GaCoMnTi (F-43m, no. 216), under biaxial strain of -2.4% in the (001) plane, other dimensions fixed
functional: GGA-PBEsol
near-Fermi-level density of states (DOS, window half-width ≈ 0.2 eV): 1.023 states/eV per atom
Fermi-surface average of v_F: 1.397 10⁵ m/s
spin polarisation in the vicinity of the Fermi level: -87.76 %
maximum site-projected spin moment: 0.852 μB
magnetocrystalline anisotropy energy (MAE, easy axis positive): -0.007 meV/atom
MAE density (easy axis if positive): -0.092 MJ/m³

Al2CdMn (I4/mmm, no. 139), using the MnGaAl2 cell parameters
functional: PBEsol+DMFT
maximum long-time d-shell magnetic moment in the paramagnetic phase: 1.503 μB
maximum short-time (τ = 0) d-shell moment: 2.311 μB

PtLi3NaO4 (Cm, no. 8), Cm-ordered, unlike-pair fraction 58%
functional: MACE-MPA-0 (machine-learned potential)
mean atomic volume: 12.0 Å^3/atom

lutetia (Cmcm, no. 63)
functional: GGA-PBEsol
median optical transition energy E_med: 8.583 eV

CrBrI2 (Cmcm, no. 63)
functional: rVV10
remark: not the ground state
mean atomic volume: 32.9 Å^3/atom

Tl3KI4 (Cmmm, no. 65)
functional: GGA-PBEsol
formation enthalpy: -0.96 eV per atom

Ni2LaS4 (I4_1/a, no. 88)
functional: GGA-PBEsol
remark: without LO-TO splitting
highest phonon wavenumber at q = 0 (without LO–TO splitting): 409 cm-1

hexagonal strontium nickelate (P6_3/mmc, no. 194), ε_biax = +1.6% in the (11-20) plane
functional: HSE06 hybrid DFT
out-of-plane strain normal to (11-20): -0.794 %

C8H8OS2 (P-1, no. 2)
functional: rVV10
remark: doubtful: the cell isn't fully relaxed
mean atomic volume: 10.2 Å^3/atom
measured: volume 10.56 Å³/atom (123 K, diffraction)

MoTaCr2C4 (Pmm2, no. 25), Pmm2-ordered, unlike-pair fraction 67%
functional: TM
near-Fermi-level density of states (DOS, window half-width ≈ 0.4 eV): 0.444 states/eV per atom

Ge2N2O (Cmc2_1, no. 36), uniaxially strained by +2% along [010], zero transverse strain
functional: GGA-PBEsol
low-frequency dielectric constant: 7.6

CH8AsN3O4 (P2_1/c, no. 14)
functional: HSE06+D3
calculated bandgap: 5.75 eV

cubic perovskite strontium ferrate(IV), 120-degree spiral spin configuration
functional: HSE06 hybrid DFT
calculated bandgap: 0.00 eV
measured: SrFeO3 (Pm-3m): band gap 0.0 eV (film, ellipsometry)

AgCu4Pd (F-43m, no. 216)
functional: HSE06 hybrid DFT
remark: doubtful: it includes the strain energy of another functional's geometry
formation enthalpy: -0.03 eV per atom

Hf2UO6 (C2/m, no. 12)
functional: r2SCAN meta-GGA
formation enthalpy: -3.81 eV per atom

ScGa2BN4 (R3m), on the lattice of ScAl2BN4
functional: r2SCAN meta-GGA
calculated bandgap: 2.85 eV